Simulation summary

1. AgBe2AlTe4 (space group I-4, No. 82): r²SCAN+rVV10 K$_{0}$ 56 GPa
2. Os$_{4}$AlSi$_{3}$ (space group Im-3m, No. 229): r²SCAN K$_{0}$ 306 GPa
3. Ca$_{7}$MoO$_{7}$ (space group P4/nmm, No. 129): r²SCAN K$_{0}$ 122 GPa
4. LuPa3N4 (space group P4/nmm): r²SCAN K$_{0}$ 221 GPa
5. Bi$_{3}$RhNb$_{11}$WO$_{36}$ (space group P1, No. 1): r²SCAN K$_{0}$ 78 GPa
6. CsBa2Sr(CN2)(N3)F4 (space group Cmme): r²SCAN+rVV10 K$_{0}$ 48 GPa
7. LiCuCdSiSe$_{4}$ (space group I-4, No. 82): r²SCAN+rVV10 K$_{0}$ 52 GPa
8. Ba5Sb3 (space group P63/mcm): r²SCAN+rVV10 K$_{0}$ 29 GPa
9. WN$_{2}$ (space group P-6m2, No. 187): r²SCAN K$_{0}$ 376 GPa
10. chalcopyrite GaSb$_{0.5}$As$_{0.5}$: r²SCAN+rVV10 K$_{0}$ 64 GPa
11. Sr$_{3}$CuMgP$_{2}$F$_{3}$ (space group P-3m1, No. 164): r²SCAN K$_{0}$ 68 GPa
12. Ge$_{2}$V$_{2}$O$_{7}$ (space group C2/c, No. 15): r²SCAN+U K$_{0}$ 100 GPa
13. Ti$_{4}$Re$_{3}$Pd (space group P4/mmm, No. 123): r²SCAN K$_{0}$ 224 GPa
14. SnGe$_{20}$Si$_{11}$ (space group I-42m, No. 121): r²SCAN K$_{0}$ 79 GPa
15. NiO (space group Fm-3m): r²SCAN K$_{0}$ 218 GPa; vs lab value: bulk modulus 170.4 GPa (rhombohedrally distorted rock salt, single crystal, single-crystal x-ray diffraction under pressure)
16. NaMgZnAlTe4 (space group Pc): r²SCAN K$_{0}$ 35 GPa